First-principles data

PET-MAD-S 1.6 (machine-learned potential) run on Cu4Si in I4/m, +1.5% uniaxial strain along [001] finished: lowest Γ-point phonon frequency excluding acoustic modes (imaginary reported as negative) = 126.9 cm^-1
r2SCAN run on Mg3Hf4Zr2 in #2, pressure: 2 GPa finished: maximum first-shell Mg–neighbour separation r_max = 3.209 Å, relative volume change = -2.396 %
PET-OMAD-S (machine-learned potential) run on La2YAlN in #123 finished: Debye characteristic temperature from elastic data = 275.3 K
LDA run on In3VSe4 in #217 finished: formation energy = -0.4 eV/atom
PET-MAD-S 1.6 (machine-learned potential) run on Mg2Zn2S3Te in #156 finished: average volume per atom = 23 Å³ per atom
PET-MAD-S 1.6 (machine-learned potential) run on Ba2Tl2O5 in #46 (remark: without LO-TO splitting) finished: ω_max(Γ) = 618 cm^-1
r2SCAN run on MgCdCa2O4 in #160 finished: ρ = 3.676 g/cm3, nearest-neighbor distance averaged over all atoms = 2.125 Å, length of lattice vector a = 3.542 Å, lattice constant c = 35.03 Å, avg. NN distance at the Ca site (4 neighbors) = 2.217 Å
LDA run on In2Ga2STe3 in #156, +1.5% (0001) biaxial strain finished: energy relative to the unstrained structure = 3.117 meV/atom, mean in-plane normal stress in the tension-positive convention = 1.094 GPa
r2SCAN run on Ag2CoSn in #194, same cell size and shape as Mg2CoSn (remark: doubtful; without LO-TO splitting) finished: ω_max(Γ) = 219 cm^-1
HSE06 run on Ti2AgAl3 in #166 finished: transverse sound velocity v_t of the polycrystalline aggregate = 4.041 km/s, Debye characteristic temperature from elastic data = 525.8 K
PBEsol run on 10H-ZnS, -2.4% (0001) biaxial strain finished: static k value = 9 [expt.: unstrained ZnS (phase not stated): static permittivity = 8.3 (bulk value)]
r2SCAN run on CaPtH2 in #166 finished: formation energy = -0.6 eV/atom
M05-2X run on Au2S in #224, pressure: 2 GPa finished: theoretical E_g (direct) = 5.226 eV
r2SCAN run on Ti4SnN2O in #187 finished: average volume per atom = 12 Å³ per atom
PBEsol+SOC run on LaPt2Al2 in #123 finished: DOS within ~0.2 eV of E_F = 0.600 states/eV per atom
PBEsol+DMFT run on Ca2RuIrGaSi in #25 finished: largest paramagnetic-state d-shell local moment at long times = 0.033 μ_B, largest instantaneous d-shell magnetic moment = 1.387 μ_B, m*/m_band = 1.043
optPBE-vdW run on Pd2B in Pnnm finished: theoretical E_g = 0.0 eV
PBEsol run on MgCdTe2 in R3m finished: theoretical E_g (direct) = 1.276 eV
r2SCAN-L run on CdRuNiPb in #216 finished: formation energy = 0.3 eV/atom
r2SCAN run on Ca3Al2Se6 in R3 finished: average volume per atom = 28 Å³ per atom
GAM run on Li2LaInO4 in #121 finished: average volume per atom = 14 Å³ per atom
r2SCAN run on Nb2AlC in #160 finished: ρ = 6.415 g/cm3, nearest-neighbor distance averaged over all atoms = 2.352 Å, length of lattice vector a = 3.095 Å, lattice constant c = 21.05 Å, avg. NN distance at the Nb site (3 neighbors) = 2.184 Å [expt.: Nb2AlC (P63/mmc): density = 6.34 g/cm³ (polycrystal)]
HSEsol run on 2H-CuAlO2 in #194, +1.6% (10-10) biaxial strain finished: average volume per atom = 10 Å³ per atom [expt.: unstrained CuAlO2 (P63/mmc): volume = 9.99 Å³/atom (diffraction)]
r2SCAN run on Pt3Pd3GeSi2 in #189 finished: DOS within ~0.2 eV of E_F = 0.182 states/eV per atom